- body-centered cubic Ba, P = 1.5 GPa: PET-OMAD-S (machine-learned potential) bulk modulus B 13 GPa [experimental value: Ba (Im-3m) at ambient pressure: bulk modulus 9.81 GPa]
- trigonal Sn2AgPd [P-3m1, #164]: GGA-PBEsol bulk modulus B 93 GPa
- hexagonal AuBaP [P6_3/mmc, #194]: GGA-PBEsol bulk modulus B 68 GPa
- Hf4CN2 [I4/mmm]: GGA-PBEsol bulk modulus B 228 GPa
- tetragonal Al3Cu [I4/mmm, #139]: PET-OMAD-S (machine-learned potential) bulk modulus B 89 GPa
- CsCl-type ZnY: GGA-PBEsol bulk modulus B 66 GPa [experimental value: bulk modulus 64.2 GPa (single crystal, from single-crystal elastic constants)]
- AlB2-type TaB2 [P6/mmm, #191]: GGA-PBEsol bulk modulus B 320 GPa [experimental value: bulk modulus 336.3 GPa (AlB2-type hexagonal, powder, equation of state from high-pressure X-ray diffraction)]
- ThCr2Si2-type LaCo2Si2 [I4/mmm]: GGA-PBEsol bulk modulus B 132 GPa
- cubic InAl3Sb4 [P-43m, #215]: GGA-PBEsol bulk modulus B 51 GPa
- cubic Pb3ScSe4 [Pm-3m, #221]: GGA-PBE bulk modulus B 51 GPa
- AlN, (0001)-plane biaxial strain: -2%: GGA-PBEsol bulk modulus B 227 GPa [experimental value: unstrained AlN (P63mc): bulk modulus 201 GPa]
- tetragonal TaWGe2Si2 [P4mm, #99]: GGA-PBEsol bulk modulus B 194 GPa
- cubic ZnMg3O4 [Pm-3m, #221]: PET-OMAD-S (machine-learned potential) bulk modulus B 173 GPa
- hexagonal NbTaN2 [P-6m2, #187]: r²SCAN bulk modulus B 345 GPa
- tetragonal Ti3NbN4 [P4/mmm, #123]: GGA-PBEsol bulk modulus B 309 GPa
- trigonal AlAgTi2 [P3m1, #156]: PET-MAD-S 1.6 (machine-learned potential) bulk modulus B 91 GPa
- rhombohedral InScN2 [R-3m, #166], (10-10)-plane biaxial strain: +2.4%: GGA-PBEsol bulk modulus B 166 GPa
- trigonal AlSrSiH [P3m1, #156]: GGA-PBEsol bulk modulus B 55 GPa
- trigonal GaSrGeH [P3m1, #156]: GGA-PBEsol bulk modulus B 52 GPa
- rhombohedral YNaS2 [R-3m, #166]: PET-OMAD-S (machine-learned potential) bulk modulus B 47 GPa
- tetragonal Co2CaGe2 [I4/mmm, #139]: PET-OMAD-S (machine-learned potential) bulk modulus B 105 GPa
- Ge: GGA-PBE bulk modulus B 59 GPa [experimental value: bulk modulus 76 GPa (isotropic aggregate from single-crystal elastic data)]
- AuCu3-type YIn3 [Pm-3m], on the lattice of YSn3: PET-MAD-S 1.6 (machine-learned potential) bulk modulus B 44 GPa
- chalcopyrite InAgTe2: GGA-PBEsol bulk modulus B 45 GPa [experimental value: bulk modulus 29.6 GPa (chalcopyrite)]